First-principles data

[DFT (PBEsol)] H4Pb2CuO4Br2 (space group P4mm): net spin moment = 0.08 μ_B/atom
[DFT (PBE)] ordered EuSe0.75S0.25 (space group #221): net spin moment = 3.50 μ_B/atom
[DFT (PBEsol)] SnGeCr2Te6, nanosheet: net spin moment = 0.60 μ_B/atom
[DFT (LDA)] 1T-CrTe2 (space group P-3m1): net spin moment = 0.80 μ_B/atom; vs lab value: saturation moment per atom 0.5667 μB
[DFT (LDA)] Hf2VS4Se2 (space group #8), nanosheet, 1-layer-thick film: net spin moment = 0.12 μ_B/atom
[DFT (PBEsol)] CuZnO2 (copper zinc oxide), film with its surfaces parallel to the (110) planes, approximately 8 Å in thickness, {110}-oriented in the parent tetragonal frame, germanium in place of the outermost copper: net spin moment = 0.12 μ_B/atom
[DFT (PBEsol)] Co-Pt-Cu compound CoPtCu (space group #156), (11-20) face, film thickness 4.0 Å: net spin moment = 0.76 μ_B/atom
[RPBE] Fe4Ni3 (space group C2/m): net spin moment = 1.78 μ_B/atom